LDA predicts that tetragonal NbCoRuSi2 (#119) (in the unit cell of NbCoNiSi2) has a calculated VBM–CBM gap of 0.00 eV. rVV10 predicts that trigonal NiSe2 (#164) ((0001) biaxial strain, ε = -2.4%) has a calculated VBM–CBM gap of 0.00 eV. HSE06 gives monoclinic MoW3O12 (#6) ((001) biaxial strain, ε = +1.6%) (remark: doubtful: two programs disagree under PBEsol) a calculated VBM–CBM gap of 2.17 eV. HSE06 gives Ga3AlSb4 (P-43m) a calculated VBM–CBM gap of 1.00 eV. PBEsol+SOC gives vacancy-ordered double perovskite Cs2TeBr6 a calculated VBM–CBM gap of 1.90 eV. Experimentally, it has an optical gap of 1.9 eV (powder, absorption edge). evGW@r2SCAN gives tetragonal ZnGa2ZrN4 (#82) a calculated VBM–CBM gap of 3.94 eV. mBJ predicts that YScAl2N4 (C2/m) (+1.5% biaxial strain in the (001) plane) has a calculated VBM–CBM gap of 1.70 eV. DD-r2SCANH predicts that tetragonal Bi2O2Se (#139) (at p = 5 GPa) has a calculated VBM–CBM gap of 1.30 eV.